With SevenNet-l3i5+D3(BJ) (machine-learned potential), we obtain for wurtzite indium nitride (P63mc, #186) (+3% equibiaxial strain in (10-10)) an average volume per atom of 16.3 Å³ per atom. As measured, unstrained InN (P63mc) has a volume of 15.39 Å³/atom (diffraction).
With RPBE, we obtain for B2 NiMn an average volume per atom of 12.9 Å³ per atom. In the lab, it shows a volume of 13.23 Å³/atom (diffraction).
Calculations on SnSi5C3Ge3 (P3m1) with PET-OMat-S (machine-learned potential) yield an average volume per atom of 15.6 Å³ per atom.
Calculations on TiMoN2 (P-3m1, #164) with SevenNet-l3i5 (machine-learned potential) (remark: without LO-TO splitting) yield a top zone-centre optical mode of 571 cm⁻¹.
With revTPSS, we obtain for HfGeTiSiO8 (I-4m2) (at 10 GPa) a m_e* of 0.39 m0.
Calculations on In2GaSb3 (P3m1, #156) with revTPSS yield a near-Fermi-level density of states (DOS, window half-width ≈ 0.2 eV) of 0.035 states/eV per atom.
Calculations on InGa2AsSb2 (P3m1, #156) (under +1.5% shear between [0001] and [1-100]) with PBEsol yield a near-Fermi-level density of states (DOS, window half-width ≈ 0.2 eV) of 0.075 states/eV per atom, a strain-induced change in total energy of 0.504 meV per atom and a shearing stress of 0.379 GPa.
Calculations on cubic magnesium stannide with r2SCAN+SOC yield an average volume per atom of 25.8 Å³ per atom. Experimentally, it has a volume of 25.73 Å³/atom (diffraction).
Calculations on K3CoO3 (C2/m, #12) with r2SCAN yield a net magnetization of 0.00 μ_B/atom.
Calculations on GaScAl2O6 (R3) (+1.6% biaxial strain in the (11-20) plane, other dimensions held) with PBE yield an average distance from each atom to its closest neighbor of 1.942 Å, a smallest first-neighbour distance of oxygen of 1.902 Å and a d_max from O to its first coordination shell of 2.225 Å.
With r2SCAN, we obtain for WSnS4 (P-3m1, #164) (remark: doubtful: it includes the strain energy of another functional's geometry) an E_f of -0.42 eV per atom.
Calculations on Cs2PbHgBr6 (P4/mmm) with PBEsol yield a near-Fermi-level density of states (DOS, window half-width ≈ 0.2 eV) of 0.043 states/eV per atom.